Computed values

Ag3Hg2In3Se8 (P-4, #81) | r2SCAN+rVV10 | atomic volume: 27.9 A^3/atom
Ca8La8Co7CrNb8O48 (P1, #1) | r2SCAN+U | formation enthalpy: -3.06 eV per atom
CaBi2Ta2O9 (Cmc21) | HSEsol | formation enthalpy: -2.50 eV per atom
Mn3Co4Ge (I4/mmm, #139) | r2SCAN meta-GGA | net magnetization: 1.63 μB per atom
Sr2Sn (Pnma), (001) surface | r2SCAN meta-GGA | surface energy σ: 0.57 J/m2
ordered Mg0.75Cd0.25Te (P-43m, #215) | r2SCAN+rVV10 | shear modulus: 13 GPa | Young modulus: 36 GPa
Pa4Al3 (P6/mmm, #191) | r2SCAN meta-GGA | atomic volume: 21.9 A^3/atom
LaCuO3 (R-3c, #167) | r2SCAN+rVV10 | ρ_calc: 7.32 g/cc | energy relative to competing phases: -49 meV per atom | atomisation energy per atom: 5.72 eV per atom
paralstonite Ba0.5Ca0.5CO3 | r2SCAN meta-GGA | K0: 66 GPa [experimental value: bulk modulus 60 GPa (alstonite, earlier experiment)]
MnCo5Ga2 (I4/mmm), (001) surface | r2SCAN meta-GGA | surface energy σ: 2.16 J/m2
AgGe2Te3 (Immm, #71), (103) surface plane | r2SCAN meta-GGA (remark: on (103), next to Ge and Te) | r²SCAN transition state energy for dissociative chemisorption of H2: 1.20 eV
Mg3MoO6 (R3), (10-10) surface, atoms: as cut, against: water | r2SCAN+rVV10 | ionization potential (semilocal DFT): 5.51 eV | electron affinity (semilocal DFT): 2.69 eV
cubic pyrochlore Sc2Ge2O7, P(i) | the study of a defect (r2SCAN, against HSE06's band edges) | ΔHf of the defect at EF = E_VBM + Eg/2 in its most favorable growth limit: 7.05 eV | energy to form the interstitial from its elemental reservoir at a mid-gap Fermi level: 4.69 eV
Ca2ZrO4 (P4_122, #91) | HSE06 hybrid DFT | calculated energy band gap: 5.84 eV
ScCuAl (Imma, #74) | r2SCAN meta-GGA | formation energy E_f of the most favorable swap defect between two different elements: 0.06 eV
NaCl-type TmP, (100) surface plane | r2SCAN meta-GGA | electron work function: 4.16 eV
RbAuBi2 (P2/m, #10) | r2SCAN+rVV10 | formation enthalpy: -0.27 eV per atom
SrPdZr7O16 (P1, #1), no spin | r2SCAN0 | calculated energy band gap: 4.92 eV
Mg3Sb2 (P-3m1, #164) | r2SCAN meta-GGA | clamped-ion permittivity ε∞ computed with the r2SCAN functional: 11.26
Mg7Ag2 (P-3m1, #164) | r2SCAN meta-GGA | shear modulus: 21 GPa | Young modulus: 56 GPa
TiTa2B4 (Immm, #71) | r2SCAN meta-GGA | formation enthalpy: -0.97 eV per atom
CaAcIn (P6_3/mmc, #194), (11-24) surface plane | DFT (PBEsol) | surface energy σ: 0.87 J/m2
Ag8Mg3Ga4IrF28 (Pm) | r2SCAN meta-GGA | shear modulus: 24 GPa | Young modulus: 63 GPa
MoNi8 (I4/mmm, #139), (110) surface plane | RPBE | RPBE ΔE_ads(*O): 0.098 eV
Bi2O2Te (I4/mmm) | HSE06 hybrid DFT | calculated minimum direct band gap: 1.71 eV | ρ_calc: 9.56 g/cc
Hf3Se2 (I4/mmm) | r2SCAN+rVV10 | ρ_calc: 10.91 g/cc | energy relative to competing phases: 39 meV per atom | atomisation energy per atom: 6.18 eV per atom | DOS(EF): 0.30 per eV per atom
Sn2Nb2O7 (C2/m, #12), (11-1) surface plane | r2SCAN meta-GGA | surface energy σ: 0.28 J/m2
antiperovskite La3AlN (Pm-3m, #221) | r2SCAN meta-GGA | formation energy E_f of the most favorable swap defect between two different elements: 3.75 eV
Li7NbO6 (R3, #146) | r2SCAN meta-GGA | atomic volume: 9.2 A^3/atom
Ba2MgCu2 (R-3m, #166) | r2SCAN+rVV10 (remark: the magnetic order is undecided) | site magnetic moment (max.): 0.07 μ_B | magnetization: 0.07 T | Fermi-level spin polarization magnitude: 14 %
ZrMoN2 (P6_3/mmc, #194), (10-15) surface plane | r2SCAN meta-GGA | surface energy σ: 1.22 J/m2
BaDyFe4O7 (P1) | r2SCAN+U (remark: 4f moments left out; the magnetic order is undecided) | net magnetization: 0.08 μB per atom